crystal  symmetry  system  method  remark  electron affinity [eV]  experimental value
BaGaAlSe4  P4/nbm  (100) surface, ending in 2 Se over BaGaAl, from the bulk band edges  r2SCAN+rVV10  -  3.86  -
Ge5Si11  Cm  (001) slab, Si-terminated, with Si, Ge, Si, Si, Si, Si, Si and Si beneath, from the bulk band edges  DFT-HSE06  -  3.97  -
AlCr5Se8  F-43m  (311) surface, ending in Se (out of 3 Se) over Se, Al, 2 Cr (out of 3 Cr) and Cr, from the bulk band edges  DFT-HSE06  -  4.62  -
Ag3SbSe2S2  C2  (100) slab, Ag-terminated, with Se beneath, from the bulk band edges  DFT-HSE06  -  4.74  -
Rb2AgS3C3N3  P21/c  (110) slab, Rb-terminated, with N and N beneath, from the bulk band edges  DFT-HSE06  -  1.31  -
BaRh2(P2O7)2  P-1  (010) surface, ending in half a plane of Ba over O, from the bulk band edges  DFT-r2SCAN  -  3.18  -
GeS  P4/nmm  (100) surface, ending in GeS over GeS, from the bulk band edges  DFT-HSE06  -  3.85  GeS (Pnma): electron affinity = 4.11 eV (photoemission ionisation energy minus band gap)
NiF3  R-3  (0001) slab, terminated by half a plane of Ni, with 3 F beneath, from the bulk band edges  DFT-HSE06  The electron affinity lies outside the usual range, so it may be wrong  8.91  -
Cd4TeSe3  P-43m  (210) slab, terminated by Se (out of TeSe), with Cd, half a plane of Se and Cd beneath, from the bulk band edges  r2SCAN+rVV10  -  5.46  -
Sn2CaO4  Imma  (001) slab, Sn2O4-terminated, with Sn beneath, from the bulk band edges  DFT-HSE06  -  3.02  -
orthorhombic VCuLiO4  -  (001) slab, terminated by half a plane of Li, with 2 O beneath, from the bulk band edges  DFT-r2SCAN  -  5.46  -
Al(OH)2Br·2H2O  C2/c  (110) slab, H-terminated, with Br beneath, from the bulk band edges  DFT-HSE06  -  2.08  -
Zr3PbO8  I-42m  (001) slab, terminated by 2 O, with PbZr beneath, from the bulk band edges  DFT-r2SCAN  -  4.90  -
YZr4O9  P1  (001) surface, ending in YO over O, Zr and 2 O, from the bulk band edges  DFT-HSE06  -  2.73  -
KNa2BN2  I4/mmm  (110) surface, ending in half a plane of Na over KBN2, from the bulk band edges  DFT-HSE06  -  -0.76  -
WSc2Ba3O9  P-3m1  (10-11) slab, BaO-terminated, with ScO2 beneath, from the bulk band edges  DFT-HSE06  -  2.26  -
CrPSe3S  C2/m  (11-1) surface, ending in Se over Se, P and Cr, from the bulk band edges  DFT-HSE06  -  4.97  -
corundum-type In2O3  -  (0001) slab, In-terminated, with 3 O beneath, from the bulk band edges  DFT-HSE06  -  4.60  In2O3 (Ia-3): electron affinity = 4.3 eV
CrFeMgO4  Imma  (101) slab, terminated by half a plane of Fe, with Mg beneath, from the bulk band edges  DFT-HSE06  -  2.00  -
GaAgS2  Pna21  (110) slab, AgS-terminated, with Ag beneath, from the bulk band edges  DFT-HSE06  -  4.54  -
SnTiO4  Cmmm  (110) slab, O-terminated, with Sn beneath, from the bulk band edges  DFT-r2SCAN  -  6.20  -
As2SeS2  P21/c  (101) slab, AsSeS-terminated, with As2S2 beneath, from the bulk band edges  DFT-HSE06  -  4.42  -
PdSeO4  C2/c  (021) surface, ending in O over half a plane of Pd and Se, from the bulk band edges  DFT-HSE06  -  4.85  -
CuB2O4  I-42d  (110) surface, ending in O over B, from the bulk band edges  DFT-HSE06  -  4.99  -
Ba2MnB6O12  R-3  (01-15) surface, ending in O over O, O and B, from the bulk band edges  r2SCAN+U  -  1.00  -
PtSe  P42/mmc  (101) slab, Se-terminated, with 2 Pt beneath, from the bulk band edges  DFT-HSE06  -  5.09  -
ScGdS3  Pnma  (100) slab, terminated by 2 S, with Gd beneath, from the bulk band edges  DFT-r2SCAN  -  3.98  -
In4CuAg3Te8  P-4  (101) slab, terminated by 2 Te, with 2 In beneath, from the bulk band edges  r2SCAN+rVV10  -  4.62  -
Ca4AsNSe  I4mm  (100) slab, Ca4AsNSe-terminated, with Ca4AsNSe beneath, from the bulk band edges  DFT-r2SCAN  -  2.14  -
Be2ZnTe3  Cc  (101) slab, Te-terminated, with ZnBe2Te beneath, from the bulk band edges  DFT-HSE06  -  2.84  -
V4MnCoO12  P1  (010) slab, terminated by O (out of VO), with V (out of VO) and O beneath, from the bulk band edges  DFT-HSE06  -  5.49  -
SnFeAg2S4  I-42m  (001) slab, terminated by half a plane of Ag, with 2 S, pattern: 1 of 2 that end so beneath, from the bulk band edges  DFT-HSE06  -  4.00  -